First-principles data

crystal  space group  system  method  result  expt.
MoPt₄  I4/m  (001) plane strained biaxially by -0.5%  HSE06  density of states within about 0.2 eV of the Fermi level 0.654 states/eV per atom; energy relative to the unstrained cell 1.018 meV/atom; mean in-plane stress, positive in tension -2.032 GPa  -
LiAlSe2  P-3m1  -  LDA (VWN)  theoretical band gap 1.70 eV  LiAlSe2 (Pna21): band gap 3.6 eV (powder, optical band gap)
Pd4Ag  R-3m  -  HISS  theoretical band gap 0.00 eV  -
TiSiO4  I-4m2  -  r2SCAN+D3(BJ)-ATM  static dielectric constant 14.1  Ti0.5Si0.5O2 (alloy): static permittivity 23 (sol-gel film calcined at 600 C, 0.5 kHz to 13 MHz, approximate)